We ran optB88-vdW on Mn2CoSn [F-43m] (+1% biaxial strain in the (111) plane) (remark: doubtful: the run may have ended in a false, metastable or unconverged electronic or spin state) and found that its magnetization M is 1.90 μ_B/atom. In experiments on unstrained Mn2CoSn (F-43m), the saturation moment per atom is 0.745 μB (polycrystal, 5 K, SQUID).
We ran r²SCAN+SOC on IrNiCu [I4mm] (at 2.5 GPa) and found that its V/N is 12.1 A^3/atom.
We ran PBEsol on TiNi₂Al₃ [P4/mmm] and found that its V/N is 13.1 A^3/atom.
When CuCNSe [P6₃mc] is calculated with PET-OMat-S (machine-learned potential), the V/N is 20.2 A^3/atom.